Computed values

Formula  Space group  Case  Functional  Volume [Å³ per atom]  measured
WCr<sub>3</sub>Sb<sub>8</sub>  P422  (110) plane strained biaxially by -1.2%  GGA-PBEsol  19.6  -
InPt<sub>3</sub>  Cmmm  -  r2SCAN-L  16.7  InPt3 (Pm-3m): volume = 15.86 Å³/atom (diffraction)